Computed values

hexagonal HfAs (space group P6_3/mmc, no. 194) by r2SCAN with the coupling to phonons => Sommerfeld coefficient γ in r2SCAN 3.01 mJ/(mol K²)
cubic CsInI3 (space group Pm-3m, no. 221) by r2SCAN+rVV10, from the optical spectrum => plasma energy of the free electrons 2.90 eV
tetragonal Hg2SnCl6 (space group I-4, no. 82) by the Bethe-Salpeter equation (on r2SCAN's bands) => binding energy of the lowest singlet exciton by the Bethe-Salpeter equation 0.591 eV, height of the first bright exciton above the lowest singlet 0.000 meV, separation of the lowest singlet from the first that isn't dark 0.000 meV, total oscillator strength of the first bright exciton 2.26 per nm³, best-polarised oscillator strength of the first bright exciton 6.8 per nm³, height of the lowest singlet exciton above the lowest triplet 572.8 meV
2H-molybdenum(IV) telluride (space group P6_3/mmc, no. 194) by r2SCAN+rVV10 => formation energy -0.3 eV per atom; vs experiment: MoTe2 (P21/m): formation enthalpy = -84 kJ/mol (powder, 298.15 K, quoted from O'Hare and Hope)